DFT results

RhV in Cmmm, +4.5% biaxial strain in the (100) plane / PBEsol (remark: without LO-TO splitting) / highest optical phonon frequency at Γ: 307 1/cm
B2 InPd, +1.5% uniaxial strain along [111] / LDA+SOC (remark: without LO-TO splitting) / highest optical phonon frequency at Γ: 154 1/cm
Pt3Hf3Ge2C in I-4m2 / PET-OMAD-S (machine-learned potential) (remark: without LO-TO splitting) / highest optical phonon frequency at Γ: 249 1/cm
TiVSiC3 in P3m1, at 1.5 GPa / r2SCAN (remark: without LO-TO splitting) / highest optical phonon frequency at Γ: 799 1/cm
SnO2 in Pnma / HSE06 (remark: without LO-TO splitting) / highest optical phonon frequency at Γ: 667 1/cm; vs observed: SnO2 (rutile, P42/mnm): highest zone-centre phonon 776 cm⁻¹ (B2g Raman)
chalcopyrite silver indium telluride, -0.8% biaxial strain in the (100) plane / MACE-MPA-0 (machine-learned potential) (remark: without LO-TO splitting) / highest optical phonon frequency at Γ: 154 1/cm; vs observed: unstrained AgInTe2 (I-42d): highest zone-centre phonon 168 cm⁻¹ (far-infrared reflectivity)
rocksalt cadmium oxide, -2.4% uniaxial strain along [001] / LDA (remark: without LO-TO splitting) / highest optical phonon frequency at Γ: 360 1/cm; vs observed: unstrained CdO (rocksalt, Fm-3m): highest zone-centre phonon 262 cm⁻¹ (infrared measurements)
Zn6S2SeTe3 in P3m1 / PET-OMat-S (machine-learned potential) (remark: without LO-TO splitting) / highest optical phonon frequency at Γ: 303 1/cm
In7PAs6 in R3m, at 4 GPa / CHGNet 0.3.0 (machine-learned potential) (remark: doubtful: it relaxed to a cell whose proportions differ from the given one's by over 8%; without LO-TO splitting) / highest optical phonon frequency at Γ: 270 1/cm
Sc2InGaN4 in Pm / r2SCAN (remark: without LO-TO splitting) / highest optical phonon frequency at Γ: 652 1/cm
C2HgN2S2 in C2/m, at 1 GPa / optPBE-vdW (remark: without LO-TO splitting) / highest optical phonon frequency at Γ: 2102 1/cm; vs observed: C2HgN2S2 (C2/m) at ambient pressure: highest zone-centre phonon 2112 cm⁻¹ (Raman spectroscopy)
potassium cyanamide in C2/m / r2SCAN (remark: without LO-TO splitting) / highest optical phonon frequency at Γ: 2039 1/cm
niobium monoxide in Pm-3m, +3% biaxial strain in the (110) plane, other dimensions held / PBEsol (remark: without LO-TO splitting) / highest optical phonon frequency at Γ: 443 1/cm
PdLa2Ge in Amm2 / PBEsol (remark: without LO-TO splitting) / highest optical phonon frequency at Γ: 160 1/cm
Ta8SiGe3 in P422 / r2SCAN (remark: without LO-TO splitting) / highest optical phonon frequency at Γ: 406 1/cm
Nb3ZrC2N2 in Pmmm / PET-OMAD-S (machine-learned potential) (remark: without LO-TO splitting) / highest optical phonon frequency at Γ: 620 1/cm
AlN in F-43m / PBEsol (remark: without LO-TO splitting) / highest optical phonon frequency at Γ: 652 1/cm; vs observed: AlN (F-43m): highest zone-centre phonon 646 cm⁻¹ (film, infrared spectroscopic ellipsometry)
NbLiS3 in Amm2 / PET-OMAD-S (machine-learned potential) (remark: without LO-TO splitting) / highest optical phonon frequency at Γ: 444 1/cm
Al2NiCo in P4/mmm, on the lattice of CoNiZn2 / r2SCAN (remark: without LO-TO splitting) / highest optical phonon frequency at Γ: 331 1/cm
SrP2O6 in P-31m / PET-MAD-S 1.6 (machine-learned potential) (remark: without LO-TO splitting) / highest optical phonon frequency at Γ: 928 1/cm
Nb2W3Co4 in P-3m1 / r2SCAN (remark: without LO-TO splitting) / highest optical phonon frequency at Γ: 245 1/cm
vanadium dioxide(R), at 5 GPa / PBEsol (remark: without LO-TO splitting) / highest optical phonon frequency at Γ: 722 1/cm; vs observed: VO2 (low-temperature phase, P21/c) at ambient pressure: highest zone-centre phonon 710 cm⁻¹ (infrared-active, E perpendicular to a_m, infrared spectroscopy)
AuRb5I4 in I4/mmm / r2SCAN (remark: without LO-TO splitting) / highest optical phonon frequency at Γ: 91 1/cm
H5NF2 in Imm2 / vdW-DF3-opt1 (remark: without LO-TO splitting) / highest optical phonon frequency at Γ: 3324 1/cm